Calculations on Co2NF [P-4m2] with PBEsol yield a K0 of 163 GPa. Calculations on ZrAs (zirconium arsenide) [Fm-3m] with r²SCAN+rVV10 yield a K0 of 129 GPa. Calculations on Rb2MgZnF6 (rubidium magnesium zinc fluoride) [P4/mmm] with PBEsol yield a K0 of 76 GPa. With PBEsol, we obtain for LiMgAlF6 (lithium magnesium aluminum fluoride) [P312] a K0 of 91 GPa. With PBEsol, we obtain for PaN (protactinium nitride) [P63/mmc] a K0 of 205 GPa. With PBEsol, we obtain for Sc5GaN6 (scandium gallium nitride) [P-3m1] a K0 of 215 GPa. Calculations on c-HfO2 with PBE yield a K0 of 246 GPa. As measured, HfO2 (PbCl2 type, Pnma) has a bulk modulus of 340 GPa. Calculations on ZrTi2PdSi4 (zirconium titanium palladium silicide) [Pm] with PET-OMat-S (machine-learned potential) yield a K0 of 122 GPa. Calculations on SrAlS2F [P4/mmm] with LDA yield a K0 of 92 GPa. Calculations on PdNiAl4 intermetallic [P4/mmm] with PET-OMat-S (machine-learned potential) yield a K0 of 110 GPa. Calculations on PdAuGe2 (palladium gold germanide) [Pmn21] with PET-OMAD-S (machine-learned potential) yield a K0 of 120 GPa. With PBE, we obtain for VRuSi [F-43m] a K0 of 182 GPa. With SevenNet-l3i5 (machine-learned potential), we obtain for Y2LuScO6 (yttrium lutetium scandium oxide) [P-6m2] a K0 of 146 GPa. With PET-MAD-S 1.6 (machine-learned potential), we obtain for Ge7C [Amm2] a K0 of 71 GPa. Calculations on Sr2HfSiO6 [Fm-3m] with MACE-MPA-0 (machine-learned potential) yield a K0 of 187 GPa. With r2SCAN, we obtain for SnSi7 (tin silicide) [P-43m] a K0 of 87 GPa. With PBEsol, we obtain for zinc blende CdS [F-43m] a K0 of 62 GPa. In the lab, CdS (wurtzite, P63mc) shows a bulk modulus of 62 GPa (298 K). Calculations on PdNi7 intermetallic [Pmmm] with MEAM (force field) yield a K0 of 187 GPa. Calculations on B3InP4 [P-4m2] with MACE-MPA-0 (machine-learned potential) yield a K0 of 108 GPa. Calculations on Sn3Ge5Si4 [P3m1] with PET-MAD-S 1.6 (machine-learned potential) yield a K0 of 62 GPa. With PBE, we obtain for V [Im-3m] a K0 of 190 GPa. Experiment gives V (Im-3m) a bulk modulus of 160 GPa (bcc). With MACE-MPA-0 (machine-learned potential), we obtain for Ta2W3Nb intermetallic [Cmm2] a K0 of 266 GPa. Calculations on Au [Fm-3m] with LDA yield a K0 of 195 GPa. In the lab, Au (Fm-3m) shows a bulk modulus of 173.5 GPa (fcc, 298 K). With PBE, we obtain for Mg3ZnO4 (magnesium zinc oxide) [P4/mmm] a K0 of 156 GPa. Calculations on Pb2TiSnO6 (lead titanium tin oxide) [P4/mmm] with MACE-MPA-0 (machine-learned potential) yield a K0 of 161 GPa. Calculations on InAs (indium arsenide) [Pa-3] with LDA yield a K0 of 61 GPa. When InAs (F-43m) is measured, the bulk modulus is 59.1 GPa (300 K). Calculations on TaNbMo2Co12 [P-6m2] with PET-OMat-S (machine-learned potential) yield a K0 of 227 GPa. Calculations on Sc4GeO8 [C2/m] with MACE-MPA-0 (machine-learned potential) yield a K0 of 116 GPa. With r2SCAN, we obtain for CaIn intermetallic [Pm-3m] a K0 of 38 GPa. With PET-OMat-S (machine-learned potential), we obtain for AuAgI2 (gold silver iodide) [R3m] a K0 of 31 GPa. With PBEsol, we obtain for zinc blende BP [F-43m] a K0 of 170 GPa. As measured, it has a bulk modulus of 173 GPa (zinc blende, elastic measurements). With PET-OMAD-S (machine-learned potential), we obtain for Li2PbGa intermetallic [P4/mmm] a K0 of 34 GPa.